rhombohedral NbTiCN (R3m), (11-20) surface, 9.3 Å thick
functional: DFT (PBE)
remark: doubtful
density of states within about 0.2 eV of the Fermi level: 0.338 states/eV per atom

cubic SnPtTh (F-43m), point defect Zr_Th, 1/8 substitution
functional: HSEsol
calculated widest gap near the Fermi level: 1.080 eV
calculated gap between filled and empty levels: 1.080 eV

Li3Sb (Immm)
functional: DFT (PBEsol)
volume: 17.1 Å³ per atom
measured: Li3Sb (Fm-3m): volume 17.75 Å³/atom (diffraction)

monoclinic AlGa2P2As (Cm), (010) surface, 7.8 Å thick
functional: DFT (PBE)
ionization energy: 5.37 eV

monoclinic ordered In0.5Ga0.5S0.5Se0.5 (Cm), 2D sheet, 2 ML
functional: PBE+D3(BJ)
remark: doubtful
ionization energy: 5.57 eV

HfZrO4 (I41/a), (110) surface, 7.1 Å film
functional: DFT (PBEsol)
mean distance to the nearest neighbour: 2.008 Å
distance between the film's outermost nuclei: 5.674 Å
shortest distance between two atoms: 1.981 Å

tetragonal PdCoFe (I4mm)
functional: DFT (PBEsol)
density of states within about 0.2 eV of the Fermi level: 1.021 states/eV per atom
mean Fermi velocity: 2.834 10⁵ m/s
spin polarisation near the Fermi level: -67.24 %
largest spin moment on one atom: 2.747 μB

hexagonal In2AuAgO4 (P-6m2), (11-20) surface, 6.6 Å thick
functional: DFT (PBEsol)
density of states within about 0.2 eV of the Fermi level: 0.072 states/eV per atom